Calculated properties

Within SevenNet-l3i5 (machine-learned potential), BaSrHf2O6 (R3, rhombohedral) is found to have an average volume per atom of 15.8 A^3/atom.

Within r²SCAN-L, HgCd3Se4 (P-43m) is found to have an average volume per atom of 29.6 A^3/atom.

Within DFT-LDA, Au2ZnCl4 (I-42m) is found to have an average volume per atom of 23.9 A^3/atom.

Within MACE-MPA-0+D3(BJ) (machine-learned potential), wurtz-stannite Ag2CdSiS4 ((010)-plane biaxial strain: -1.2%) is found to have an average volume per atom of 21.8 A^3/atom.

Within r²SCAN+rVV10, HRhS2 (Pmn21, orthorhombic) ((010)-plane biaxial strain: +2%) is found to have an average volume per atom of 15.9 A^3/atom.

Within rVV10, AsSeCl (C2/m, monoclinic) (at 1 GPa) is found to have an average volume per atom of 24.5 A^3/atom.

AgCuO2 (Pmmm, orthorhombic) was studied in MACE-MPA-0 (machine-learned potential), where its average volume per atom equals 13.3 A^3/atom. As measured, AgCuO2 (R-3m) has a volume of 12.39 Å³/atom (diffraction).

Sr2AgAuO4 (C2/m) was studied in DFT (r2SCAN), where its average volume per atom equals 15.6 A^3/atom.